Calculated properties

According to DFT (r2SCAN), WCrGe2Si2 in Amm2 has a formation energy of 0.00 eV atom⁻¹.

According to MACE-MPA-0 (machine-learned potential), SnSb2Te4 in R-3m (remark: doubtful: it includes the strain energy of another functional's geometry) has a formation energy of -0.21 eV atom⁻¹. Experiment gives it a formation enthalpy of -143.6 kJ/mol, or -0.2126 eV/atom (powder, 298 K, EMF of concentration cells).

At the DFT (r2SCAN) level, a 2D slab of Sn3GeTe3SSe4 (remark: doubtful: it includes the strain energy of another functional's geometry) shows a formation energy of -0.19 eV atom⁻¹.

At the DFT (r2SCAN) level, SnGeO4 in P-421m (remark: doubtful: it includes the strain energy of another functional's geometry) shows a formation energy of -1.87 eV atom⁻¹.

According to DFT (PBE), CoNi2PdGe2Si2 in Pm has a formation energy of -0.40 eV atom⁻¹.

At the DFT (PBE) level, Co2LiCuO8 in Immm (remark: doubtful: it includes the strain energy of another functional's geometry) shows a formation energy of -0.55 eV atom⁻¹.

At the DFT (PBE) level, WC-type NbN in P-6m2 shows a formation energy of -1.18 eV atom⁻¹. Experiment gives NbN (ε, hexagonal, P63/mmc) a formation enthalpy of -234 kJ/mol.

According to MACE-MPA-0 (machine-learned potential), LiBiO3 in R-3c has a formation energy of -1.34 eV atom⁻¹.

According to DFT (PBE), YInV2O8 in I-4 (remark: doubtful: it includes the strain energy of another functional's geometry) has a formation energy of -2.43 eV atom⁻¹.

According to DFT (PBEsol), ZrTi3S7O in Cm has a formation energy of -1.46 eV atom⁻¹.

At the rev-vdW-DF2 level, CdSnI3Br in Cm shows a formation energy of -0.88 eV atom⁻¹.

According to DFT (PBE), Li2AlInW4O16 in C2 has a formation energy of -2.18 eV atom⁻¹.

According to DFT (r2SCAN), Ba2ZnCdO2Se2 in Pm has a formation energy of -1.79 eV atom⁻¹.

According to DFT (r2SCAN), CrSi2 in I4/mmm (remark: doubtful: it includes the strain energy of another functional's geometry) has a formation energy of -0.25 eV atom⁻¹. In experiments on CrSi2 (P6222), the formation enthalpy is -23 kcal/mol (298 K).

According to DFT (PBE), LaSbTe in P4/nmm (remark: doubtful: it includes the strain energy of another functional's geometry) has a formation energy of -1.24 eV atom⁻¹.

At the DFT (PBE) level, alpha-ZrSi in Pnma shows a formation energy of -0.95 eV atom⁻¹. Experimentally, it has a formation enthalpy of -35.3 kcal/mol (B27, 298 K).

According to vdW-DF, LaSn2Pb in P4/mmm (remark: doubtful: it includes the strain energy of another functional's geometry) has a formation energy of -0.40 eV atom⁻¹.

According to PBE+D3(BJ), a 2D slab of Ga3TeSe2 in Cm (1 layer) has a formation energy of -0.41 eV atom⁻¹.

According to PET-MAD-S 1.6 (machine-learned potential), PtPdGeSi in Pmc21 has a formation energy of -0.52 eV atom⁻¹.

At the DFT (PBEsol) level, GeSi9C2 in P3m1 shows a formation energy of 0.34 eV atom⁻¹.

According to PET-OMat-S+D3(BJ) (machine-learned potential), Zn5S2Te3 in R3m has a formation energy of -0.51 eV atom⁻¹.

At the rSCAN level, a 2D slab of Hf2SnS6 in C2/m (1 layer) (remark: doubtful: it includes the strain energy of another functional's geometry) shows a formation energy of -1.35 eV atom⁻¹.

At the DFT (r2SCAN) level, cotunnite-type CaH2 shows a formation energy of -0.67 eV atom⁻¹. As measured, CaH2 (Pnma) has a formation enthalpy of -181.5 kJ/mol (single crystal, 298 K).

At the PET-OMAD-S (machine-learned potential) level, a 2D slab of Bi4Sb2Te9 shows a formation energy of -0.17 eV atom⁻¹.